- C-type lutetium pyrosilicate(110) slab, 10.6 Å film: AM05 calculated E_gap 4.3 eV [measured: bulk Lu2Si2O7 (C2/m): optical gap = 7.15 eV (10 K, exciton peak in synchrotron VUV luminescence excitation)]
- Sb₆SSe₂Te₆ [Cm, #8], atomically thin sheet, 2 layers: HSE06@PBE calculated E_gap 0.7 eV
- HfVO4 [Cmmm]: WC calculated E_gap 0.0 eV
- Ba₃Mg₂ZnB₃O₉F₃ [R3, #146]: vdW-DF-cx calculated E_gap 4.1 eV
- antimony trisulfide [R-3m, #166]: DFT-LDA (remark: doubtful: the gap is so narrow that the bands may be crossed or inverted) calculated E_gap 0.1 eV [measured: Sb2S3 (orthorhombic stibnite, Pnma): band gap = 1.7 eV (single crystal, optical absorption)]
- Bi₂InSbS₂Te₄ [Pm, #6], atomically thin sheet, 2 layers: PBE+D3(BJ) calculated E_gap 0.6 eV
- LaYTa₂O₈ [C2, #5]: HSE06@PBE calculated E_gap 5.9 eV
- Cs₂ScInF₆ [Fm-3m, #225]: HSE calculated E_gap 5.1 eV
- InSbSeTe2 [R3m]: r2SCAN+D3(BJ) calculated E_gap 0.0 eV
- PdNiIn₃ [P3m1, #156]: GGA-PBE calculated E_gap 0.0 eV
- BaBiO₂Cl(100) slab [Cmcm, #63], 5.8 Å film: GGA-PBE calculated E_gap 2.5 eV [measured: bulk BaBiO2Cl (Cmcm): band gap = 3.71 eV (powder, UV-vis diffuse reflectance)]
- In₃Ga₂P₅(100) slab [I-4m2, #119], 8.2 Å film: GGA-PBE calculated E_gap 1.3 eV